DFT results

With r2SCAN meta-GGA, we obtain for Ca2NdNi4 [R-3m, No. 166] a formation enthalpy of -0.2 eV per atom. With r2SCAN meta-GGA, we obtain for LaAuPb [F-43m] a mean atomic volume of 29 A^3/atom. Calculations on Ti3ZnC [Pm-3m, No. 221] with r2SCAN meta-GGA yield a mean atomic volume of 14 A^3/atom. With HSE06 hybrid DFT, we obtain for MoO2Br2 [Cc, No. 9] a calculated bandgap energy of 2.2 eV. With RPBE, we obtain for Lu2Cu2In(201) surface [P4/mbm, No. 127] an E_ads(dissociated CH4, adjacent fragments, RPBE) of 0.13 eV. With VASP (mBJ), we obtain for 1-micron-thick Al4As3Sb with 1E15/cm³ doping (remark: an upper limit) a log₁₀ of the tunnelling current density J_t at the breakdown voltage of -20 A/cm². Calculations on Ba2YFeO6 [Fm-3m, No. 225] with r²SCAN+U yield a formation enthalpy of -2.7 eV per atom. Calculations on SiO2 zeolite TON with 1 bridging NH groups with our DFT code (PBE-D3) yield a volumetric elastic modulus of 22.9 GPa, an index of refraction (n) of 1.457 and a DC dielectric constant of 3.68. With GW (G0W0 from r²SCAN), we obtain for Tl3VSe4 [I-43m, No. 217] (start: r²SCAN) a calculated bandgap energy of 2.5 eV. With HSE (33% exact exchange) defect energies with mass action, we obtain for CuGaS2:Zn ([Zn] = 10^20 cm⁻³, growth temperature 950 °C, anion share 1, Cu share 1) (remark: in holes, at the solubility limit) a log10 of the maximum achievable doping in cm⁻³ of 19.58. With r2SCAN meta-GGA, we obtain for HfO2: the (−111) surface of monoclinic HfO2 with 3 F and 3 H added, structure 117a1a an energy change from the start of -0.54 eV. Calculations on Si: silicon with 1 B and 1 Sn added, and 3 Si removed, in charge state −1, structure 543c0b with our DFT code (PBEsol) yield an energy change from the start of -0.72 eV. With r2SCAN meta-GGA, we obtain for Cu3TaTe4 [P-43m] a D_calc of 6.91 g cm⁻³, an energy relative to the most stable decomposition products of -91 meV atom⁻¹ and an atomization energy per atom of 3.92 eV per atom. Calculations on CsCl-type LaIn [Pm-3m] with r²SCAN+rVV10 yield a D_calc of 6.92 g cm⁻³, an atomization energy per atom of 4.08 eV per atom and a DOS at the Fermi level of 0.41 per eV per atom. With r2SCAN meta-GGA, we obtain for Ca2MgH6 [I4/mmm, No. 139] a net magnetic moment μ of 0.0 μB/atom. Calculations on Ba2LuCu3O6 [P4/mmm, No. 123] with r2SCAN meta-GGA yield a maximum magnetic moment on an individual atom of 0.50 Bohr magnetons, a saturation magnetization of 0.00 T and a min(E_non-FM) − E_FM of -63 meV per magnetic atom. Calculations on Ge(iPr)Cl2(N(C(C)C)C(C)CF), 400 °C with B3LYP-D3(BJ) saddle energies with OrbMol vibrations in transition-state theory and a hole-coating simulation yield a log10 of the exposure required to coat the hole, in Pa·s of 4.60. Calculations on the (100) surface of Ba3InN [Pm-3m] with r²SCAN+rVV10 yield a specific surface energy of 0.5 J m-2. With BEEF-vdW, we obtain for Sm3Sc3Pd2Pt [P-62m] a mean atomic volume of 24 A^3/atom. With r2SCAN meta-GGA, we obtain for ScCu4In [F-43m, No. 216] a mean atomic volume of 14 A^3/atom. Calculations on LiIrSn4 [I4/mcm] with DFT (PBE) yield a net magnetic moment μ of 0.0 μB/atom. With DFT (PBE), we obtain for AcIr2B2(001) surface [I4/mmm, No. 139] a specific surface energy of 1.3 J m-2. With VASP (PBEsol), we obtain for GaSb, doped with 10^19 cm⁻³ Zn, grown at 450 °C with anion share 0.5 a log10 of the p-type carrier density in 1/cm³ of 19.18, a decimal logarithm of the compensation charge density in cm⁻³ of 12.39 and a supersaturation of the dopant of -0.599 eV. Calculations on Na2PtC2 [P-3m1, No. 164] with r²SCAN+rVV10 (remark: without LO-TO splitting) yield a highest-frequency Γ mode without LO–TO splitting of 1858 1/cm. When it is measured, the highest zone-centre phonon is 1845 cm⁻¹ (powder, Raman).